Task: estimate the r2SCAN meta-GGA result for tetragonal Cr1 Hf1 N1 (space group P4/nmm) (-1% uniaxial strain along [001]).
Answer: V/N 11.8 Å^3/atom

Task: estimate the r2SCAN meta-GGA result for rhombohedral B1 Mn1 O3 (space group R3̄c).
Answer: V/N 9.0 Å^3/atom

Q: What does PET-OMAD-S (machine-learned potential) give for monoclinic Ag7 Zn3 (space group C2/m) (-3% biaxial strain in the (001) plane)?
A: The V/N is 15.5 Å^3/atom.

Q: What does r2SCAN meta-GGA give for orthorhombic Cd1 Cu2 Ge1 Se4 (space group Fmm2)?
A: The V/N is 23.1 Å^3/atom.

Task: estimate the rSCAN result for Li6PO5I (space group F-43m).
Answer: V/N 11.3 Å^3/atom

Q: What does SevenNet-0+D3(BJ) (machine-learned potential) give for AgAlSe2O8 (space group C2/m)?
A: The V/N is 13.0 Å^3/atom.

Q: What does GGA-PBEsol give for orthorhombic Ge1 H2 (space group Pnma)?
A: The V/N is 10.8 Å^3/atom.

Task: estimate the MEAM (force field) result for Co7Pd (space group P-6m2) (-0.5% biaxial strain in the (10-10) plane).
Answer: V/N 11.7 Å^3/atom

Q: What does SevenNet-0 (machine-learned potential) give for tetragonal Ge2 Mn2 Tm1 (space group I4/mmm)?
A: The V/N is 16.6 Å^3/atom.

Q: What does HISS give for orthorhombic Cr1 Mn1 Ti2 Zr2 (space group Cmcm) (remark: doubtful: it relaxed to a cell whose proportions differ from the given one's by over 8%)?
A: The V/N is 17.0 Å^3/atom.

In the lab, I1 O3 Rb1 (Pm-3m) shows a volume of 18.47 Å³/atom (diffraction).
Task: estimate the r2SCAN meta-GGA result for rhombohedral I1 O3 Rb1 (space group R3m).
Answer: V/N 18.6 Å^3/atom

Task: estimate the GGA-PBEsol result for tetragonal Al8 W1 (space group I4/mmm).
Answer: V/N 15.7 Å^3/atom

As measured, unstrained C6H11AuCl2S3 (P212121) has a volume of 12.47 Å³/atom (173 K, diffraction).
Q: What does PET-OMat-S+D3(BJ) (machine-learned potential) give for orthorhombic C₆H₁₁AuCl₂S₃ (space group P2₁2₁2₁) (+2% uniaxial strain along [001])?
A: The V/N is 12.2 Å^3/atom.

Task: estimate the GGA-PBEsol result for trigonal Bi2 O6 U1 (space group P3̄m1) (+2% biaxial strain in the (0001) plane).
Answer: V/N 14.0 Å^3/atom

Task: estimate the HSE06 hybrid DFT result for cubic Mg1 Ni4 Zr1 (space group F4̄3m).
Answer: V/N 13.1 Å^3/atom

Q: What does PET-OMat-S (machine-learned potential) give for tetragonal Ca4 O10 Zr3 (space group I4/mmm) (at 6 GPa)?
A: The V/N is 13.8 Å^3/atom.